{"compound": "Sr2ZnO2Br2", "space_group": "I4/mmm, #139", "method": "r²SCAN+rVV10", "total magnetic moment per atom [μB/atom]": 0.00}
{"compound": "LiAlO2", "space_group": "P63mc, #186", "method": "r²SCAN0", "total magnetic moment per atom [μB/atom]": 0.00}
{"compound": "LiCu2P2", "space_group": "I4/mmm, #139", "method": "r2SCAN", "total magnetic moment per atom [μB/atom]": 0.00}
{"compound": "BaThTeO6", "space_group": "P-6c2", "method": "r2SCAN", "total magnetic moment per atom [μB/atom]": 0.00}
{"compound": "Cu7O8", "space_group": "R-3m", "method": "r2SCAN", "remark": "the magnetic order is undecided", "total magnetic moment per atom [μB/atom]": 0.10}
{"compound": "Li2MgSnSe4", "space_group": "I-4, #82", "method": "r²SCAN+rVV10", "total magnetic moment per atom [μB/atom]": 0.00}
{"compound": "cristobalite-type GaPO4", "space_group": "C2221, #20", "method": "PBE", "total magnetic moment per atom [μB/atom]": 0.00}
{"compound": "Cs2CoH7", "space_group": "P-42m, #111", "method": "r2SCAN", "total magnetic moment per atom [μB/atom]": 0.00}
{"compound": "Cs2WF6", "space_group": "P-3m1, #164", "method": "r²SCAN+U", "remark": "the magnetic order is undecided", "total magnetic moment per atom [μB/atom]": 0.22}
{"compound": "cubic Laves phase TmAl2", "experiment": "saturation moment per atom = 2.137 μB (2 K, SQUID magnetometry)", "method": "r2SCAN", "remark": "4f moments left out", "total magnetic moment per atom [μB/atom]": 0.00}
{"compound": "GdMg5Bi4", "space_group": "P-3m1, #164", "method": "r²SCAN+rVV10", "remark": "the magnetic order is undecided", "total magnetic moment per atom [μB/atom]": 0.00}
{"compound": "Ba2EuAsO6", "space_group": "Fm-3m, #225", "method": "r2SCAN", "total magnetic moment per atom [μB/atom]": 0.60}
{"compound": "Lu2TaNbO8", "space_group": "P2, #3", "method": "r2SCAN", "total magnetic moment per atom [μB/atom]": 0.00}
{"compound": "Mg7Ag", "space_group": "Fm-3m, #225", "method": "r2SCAN", "total magnetic moment per atom [μB/atom]": 0.00}
{"compound": "LaEuScO4", "space_group": "I4mm", "method": "r2SCAN", "remark": "the magnetic order is undecided", "total magnetic moment per atom [μB/atom]": 1.00}
{"compound": "LiNi2Al", "space_group": "Fm-3m, #225", "method": "r2SCAN", "total magnetic moment per atom [μB/atom]": 0.08}
{"compound": "KAuCl2", "space_group": "I4/mcm, #140", "method": "r²SCAN+rVV10", "total magnetic moment per atom [μB/atom]": 0.00}
{"compound": "MnN2", "space_group": "C222, #21", "method": "r2SCAN", "total magnetic moment per atom [μB/atom]": 0.00}
{"compound": "SrLaVO4", "space_group": "C2", "method": "r²SCAN+U", "total magnetic moment per atom [μB/atom]": 0.00}
{"compound": "NiMnO3", "space_group": "P212121, #19", "experiment": "NiMnO3 (ilmenite, R-3): saturation moment per atom = 0.14 μB (approximate, per formula unit)", "method": "r²SCAN+rVV10", "total magnetic moment per atom [μB/atom]": 0.00}
{"compound": "InRhI6", "space_group": "R-3, #148", "method": "r²SCAN+rVV10", "total magnetic moment per atom [μB/atom]": 0.00}
{"compound": "MoAl5B2C2", "space_group": "P3m1", "method": "r2SCAN", "total magnetic moment per atom [μB/atom]": 0.00}
{"compound": "Zn4FeGaO7", "space_group": "P3m1, #156", "method": "r²SCAN+U", "total magnetic moment per atom [μB/atom]": 0.00}
{"compound": "NiSiP2", "space_group": "P-4m2", "method": "r2SCAN", "total magnetic moment per atom [μB/atom]": 0.00}